DFT results

- silver perrhenate (No. 216): r2SCAN energy of formation -1.3 eV/atom; vs observed: AgReO4 (I41/a): formation enthalpy = -736.4 kJ/mol
- GeNb₂O₇ (No. 14): r2SCAN+rVV10 energy of formation -2.5 eV/atom
- CdAuS2 (Cmmm): r2SCAN energy of formation -0.4 eV/atom
- TiCO₃ (No. 4): r2SCAN+U+rVV10 energy of formation -2.4 eV/atom
- MgPNS₂ (No. 36): r2SCAN+rVV10 energy of formation -0.7 eV/atom
- Ba₂PtSiO₆ (No. 166): r2SCAN energy of formation -2.3 eV/atom
- CsWN₂ (No. 227): r2SCAN energy of formation -0.6 eV/atom
- Cu₅Si₃ (No. 12): r2SCAN energy of formation 0.0 eV/atom
- C₂₀H₁₈O₂N₄ (No. 2): HSE06+D3 energy of formation 0.1 eV/atom
- Cu3FeGa2Rh2O9 (P-6m2): r2SCAN+U energy of formation -1.3 eV/atom
- wurtzite AlAs (P63mc): r2SCAN+rVV10 energy of formation -0.6 eV/atom; vs observed: AlAs (F-43m): formation enthalpy = -116.3 kJ/mol, or -0.6027 eV/atom (298.15 K)
- NdYSc2O6 (Pmc21): r2SCAN energy of formation -3.8 eV/atom
- FeSi₃ (No. 129): r2SCAN energy of formation 0.0 eV/atom
- FePdF₅ (No. 15): r2SCAN+U energy of formation -2.1 eV/atom
- Co₉H₅ (No. 139): r2SCAN energy of formation 0.1 eV/atom
- Mg₅CBi₂ (No. 15): r2SCAN+rVV10 energy of formation -0.2 eV/atom